| crystal | symmetry | case | functional | remark | result | measured |
|---|---|---|---|---|---|---|
| NbTi3O8 | C2/m | -2.4% biaxial strain in the (100) plane | PET-MAD-S 1.6 (machine-learned potential) | - | energy relative to the unstrained cell 10.30 meV/atom; mean in-plane stress, positive in tension -6.553 GPa | - |
| Ti2ZrHfO8 | Pm, no. 6 | +3% strain along [010], no Poisson relaxation | WC | doubtful | hole mass (harmonic mean over directions) 2.140 m_e | - |
| Mg2MnSe3 | C2/m | - | DFT-PBEsol | - | lattice constant a 6.617 Å; lattice constant b 11.47 Å; lattice constant c 3.827 Å; density 4.768 g/cm³; mean distance to the nearest neighbour 2.689 Å; β of the conventional cell 125.3 ° | - |
| γ′-trinickel aluminide | - | - | DFT (r2SCAN) | - | density of states within about 0.2 eV of the Fermi level 0.580 states/eV per atom; mean Fermi velocity 3.155 10⁵ m/s; spin polarisation near the Fermi level -62.48 %; largest spin moment on one atom 0.333 μB | ordered moment = 0.075 μB (cubic Cu3Au type (L1_2), for Ni, magnetisation) |
| Fe8NbHf3 | P3m1, no. 156 | uniaxial [0001] strain of -1.6% | LAK | - | net magnetic moment 1.28 μB per atom | - |
| NbZrSi2 | Pmmm, no. 47 | - | DFT (LDA) | - | density 6.179 g/cm³; mean distance to the nearest neighbour 2.637 Å; lattice constant a 3.680 Å; lattice constant b 3.779 Å; lattice constant c 4.644 Å; mean distance from the Nb site to its 12 nearest neighbours 2.864 Å | - |
| Al3Sc3In2N8 | Pm, no. 6 | - | PET-OMat-S (machine-learned potential) | - | formation energy -1.11 eV per atom | - |
| cubic perovskite lanthanum aluminum oxide | - | -2% equibiaxial strain in (111) | DFT (r2SCAN) | without LO-TO splitting | highest zone-center phonon frequency 718 cm⁻¹ | - |